PBE+D3(BJ) predicts that Li2O in Fm-3m (+2% biaxial strain in the (111) plane, other dimensions held) has an energy relative to the unstrained cell of 4.138 meV/atom and a mean in-plane stress, positive in tension of 4.102 GPa. DFT (LDA) predicts that a two-dimensional crystal of indium monotelluride (remark: without LO-TO splitting) has a highest zone-center phonon frequency of 210 cm⁻¹. DFT-PBE predicts that zinc germanium nitride in #33 (at the lattice parameters of ZnSiN2) has a mean distance to the nearest neighbour of 1.866 Å and a mean distance from the Ge site to its 4 nearest neighbours of 1.837 Å. DFT-r2SCAN gives a sheet of TiHf2S4Se2 (remark: doubtful: it includes the strain energy of another functional's geometry) a formation energy of -1.6 eV per atom. DFT-PBEsol gives Li2HgGeO4 in #20 (under uniaxial strain of +3% in the [010] direction) a computed band gap of 1.5 eV. rev-vdW-DF2 gives Ti2SSe2Te in #156 a volume of 23 Å³ per atom. r2SCAN+D3(BJ)-ATM predicts that AsNbO4 in #2 has a formation energy of -2.2 eV per atom. DFT-PBEsol gives a two-dimensional crystal of WZrS4 a density of states within about 0.2 eV of the Fermi level of 0.578 states/eV per atom. vdW-DF-cx gives AgSbCl4 in C2/m a mean electron effective mass of 0.80 electron masses. DFT-HSE06 predicts that titanium dioxide in #136 (at the lattice parameters of GeO2) has a computed band gap of 3.5 eV. Experimentally, unstrained TiO2 (rutile, P42/mnm) has a band gap of 3.0 eV (bulk). DFT (LDA) gives Sr3Fe2O5 in Immm (-0.5% biaxial strain in the (001) plane) a density of states within about 0.2 eV of the Fermi level of 0.479 states/eV per atom, a spin polarisation near the Fermi level of -68.22 % and a largest spin moment on one atom of 2.285 μB. In experiments on Sr3Fe2O5 (Immm), the ordered moment is 2.76 μB (for Fe, at 1.4 K, by neutron diffraction, on a powder). DFT-HSE06 predicts that a two-dimensional crystal of lead(II) oxide has an electron affinity of 1.8 eV. DFT-PBEsol gives IrPtNi6Si8 in #6 a formation energy of -0.6 eV per atom. GFN1-xTB (tight binding) predicts that GeSi4 in #160 (under uniaxial strain of +3% in the [0001] direction) has a hole mass (harmonic mean over directions) of 0.279 m_e, an energy relative to the unstrained cell of 8.153 meV/atom and a uniaxial stress, positive in tension of 3.853 GPa. DFT-r2SCAN gives ZrMoSiGe in #47 (P = 3 GPa) a longest distance from Mo to its first shell of neighbours of 3.058 Å and a change in volume of -1.955 %. DFT-PBEsol predicts that fluorite-type platinum dialuminide in #225 (biaxial ε_∥ = -1%, (001) plane) has a density of states within about 0.2 eV of the Fermi level of 0.394 states/eV per atom, a mean Fermi velocity of 9.811 10⁵ m/s, an energy relative to the unstrained cell of 1.773 meV/atom and a mean in-plane stress, positive in tension of -1.631 GPa.